Crystal; Symmetry; Method; Volume [Å³/atom]; expt.
Mg2Zn2S3Se; Pmm2; PET-OMat-S (machine-learned potential); 22.5; -
SiGe3; P-4m2; WC; 22.6; -
ZrNCl; R-3m; PBE+D3(BJ); 17.2; volume = 17.29 Å³/atom (diffraction)
magnesium tin nitride; P-6m2; DFT (PBE); 13.3; -
YLiSi; P-62m; PET-OMAD-S (machine-learned potential); 19.4; -
Pb2ZrHfO6; Pmm2; DFT (PBEsol); 14.3; -
chalcopyrite magnesium germanium arsenide; -; SevenNet-0 (machine-learned potential); 25.5; -
ScInCd2Al2O8; Pm; MACE-MPA-0 (machine-learned potential); 12.4; -
Mg2CdZnS3O; Pm; DFT (PBEsol); 19.5; -
KNaH2; P4/mmm; PET-OMAD-S (machine-learned potential); 18.3; -
Ag5Bi; R32; PET-OMat-S (machine-learned potential); 20.0; -
Fe2PtNi9; P-3m1; DFT (PBE); 11.5; -